DFT results

AlVW2O8 (P2/c) / r²SCAN+U shifted to the HSE06 gap / long-wavelength index of refraction 2.43 / high-frequency relative permittivity 5.88 / refractive index at 589 nm 2.59 / Δn(λ → ∞) 0.073 / birefringence Δn at 589 nm 0.335 / direct absorption onset at α = 1 μm⁻¹ 1.61 eV
Bi₄TaO₈Cl (No. 123) / r²SCAN shifted to the HSE06 gap / long-wavelength index of refraction 2.42 / high-frequency relative permittivity 5.84 / refractive index at 589 nm 2.52 / Δn(λ → ∞) 0.115 / birefringence Δn at 589 nm 0.117 / direct absorption onset at α = 1 μm⁻¹ 2.93 eV
berlinite (aluminum phosphate) (No. 152) / r²SCAN shifted to the HSE06 gap / long-wavelength index of refraction 1.51 / high-frequency relative permittivity 2.29 / refractive index at 589 nm 1.52 / Δn(λ → ∞) 0.003 / birefringence Δn at 589 nm 0.004 / Abbe value 92 [measured: refractive index 1.524 (berlinite, at 589 nm), electronic permittivity 2.35 (along c, optical value quoted from Weber's handbook)]
CsMn₄As₃ (No. 123) / r²SCAN shifted to the HSE06 gap / long-wavelength index of refraction 3.03 / high-frequency relative permittivity 9.17 / refractive index at 589 nm 3.53 / Δn(λ → ∞) 0.302 / birefringence Δn at 589 nm 0.032 / direct absorption onset at α = 1 μm⁻¹ 1.22 eV
Mg₁₄ZnNiO₁₆ (No. 47) / r²SCAN+U shifted to the HSE06 gap / long-wavelength index of refraction 1.73 / high-frequency relative permittivity 2.99 / refractive index at 589 nm 1.75 / Δn(λ → ∞) 0.014 / birefringence Δn at 589 nm 0.016 / Abbe value 57
LiTlFe₂Cl₈ (No. 12) / r²SCAN+U+rVV10 shifted to the HSE06 gap / long-wavelength index of refraction 1.86 / high-frequency relative permittivity 3.47 / refractive index at 589 nm 1.94 / Δn(λ → ∞) 0.052 / birefringence Δn at 589 nm 0.058 / Abbe value 12
ZnV₂Te₂O₁₀ (No. 2) / r²SCAN shifted to the HSE06 gap / long-wavelength index of refraction 2.36 / high-frequency relative permittivity 5.57 / refractive index at 589 nm 2.50 / Δn(λ → ∞) 0.243 / birefringence Δn at 589 nm 0.316 / Abbe value 12
Li4CrMoO6 (C2) / r²SCAN+U shifted to the HSE06 gap / long-wavelength index of refraction 2.16 / high-frequency relative permittivity 4.67 / refractive index at 589 nm 2.38 / Δn(λ → ∞) 0.204 / birefringence Δn at 589 nm 0.366 / direct absorption onset at α = 1 μm⁻¹ 2.10 eV
C₃₂H₃₀S₂ (No. 2) / r²SCAN+rVV10 shifted to the HSE06 gap / long-wavelength index of refraction 1.89 / high-frequency relative permittivity 3.58 / refractive index at 589 nm 2.04 / Δn(λ → ∞) 0.411 / birefringence Δn at 589 nm 0.648 / direct absorption onset at α = 1 μm⁻¹ 2.84 eV
K₂MnTiS₄ (No. 70) / r²SCAN+rVV10 shifted to the HSE06 gap / long-wavelength index of refraction 2.10 / high-frequency relative permittivity 4.42 / refractive index at 589 nm 2.24 / Δn(λ → ∞) 0.215 / birefringence Δn at 589 nm 0.241 / direct absorption onset at α = 1 μm⁻¹ 2.60 eV
Na₂MgI₂Br₂ (No. 65) / r²SCAN+rVV10 shifted to the HSE06 gap / long-wavelength index of refraction 1.84 / high-frequency relative permittivity 3.37 / refractive index at 589 nm 1.88 / Δn(λ → ∞) 0.025 / birefringence Δn at 589 nm 0.030 / Abbe value 29
LaCdPO (No. 166) / r²SCAN shifted to the HSE06 gap / long-wavelength index of refraction 2.75 / high-frequency relative permittivity 7.59 / refractive index at 589 nm 3.03 / Δn(λ → ∞) 0.085 / birefringence Δn at 589 nm 0.117 / direct absorption onset at α = 1 μm⁻¹ 2.68 eV